When Ge (Fd-3m) is measured, the volume is 22.63 Å³/atom (diffraction). Within PBE, beta-tin germanium is found to have a volume of 19.7 Å³ per atom.

Within Tersoff (force field), ordered Ge0.125Si0.875 (I-42m) (-1% equibiaxial strain in (001)) is found to have a volume of 20.1 Å³ per atom.

Ga5As4Sb (R3m) (-2% biaxial strain in the (10-10) plane) was studied in GFN1-xTB (tight binding), where its volume equals 24.5 Å³ per atom.

Within AM05, Sn2Zn3O5 (Imm2) is found to have a volume of 15.3 Å³ per atom.

W2HfTaN4 (Pmm2) (ordered Pmm2 structure with 22% unlike-atom pairs) was studied in LDA, where its volume equals 10.3 Å³ per atom.

In the lab, ZnO (P63mc) shows a volume of 11.90 Å³/atom (293 K, diffraction). zinc monoxide (ZnO) (P63/mmc) was studied in r2SCAN+rVV10, where its volume equals 13.5 Å³ per atom.

Ni8GeSi7 (Pm) was studied in PBE, where its volume equals 12.4 Å³ per atom.

ordered In0.25Ga0.75Se0.5S0.5 (P3m1) (P = 1.5 GPa) was studied in PBE+D3(BJ), where its volume equals 23.2 Å³ per atom.

Within LDA, MoAsI (Pnma) (P = 2 GPa) is found to have a volume of 21.3 Å³ per atom.

Within PBEsol, ScAlN2 (P-6m2) is found to have a volume of 11.6 Å³ per atom.

Ti2PbCaO6 (Pmm2) was studied in PBE, where its volume equals 13.6 Å³ per atom.

Within PBE+D3(BJ), ReSSe (P63mc) is found to have a volume of 17.8 Å³ per atom.

Within LDA, ordered PbS0.75Te0.25 (P-1) is found to have a volume of 27.1 Å³ per atom.

MgZn2O3 (Imm2) (-1% uniaxial strain along [010]) was studied in PBE, where its volume equals 12.3 Å³ per atom.

ordered Sc0.5In0.5N (P4/mmm) (-0.75% axial strain in the [001] direction) was studied in PBE, where its volume equals 12.3 Å³ per atom.

Within LDA, Si3C (P-4m2) (+1.2% biaxial strain in the (001) plane) is found to have a volume of 14.5 Å³ per atom.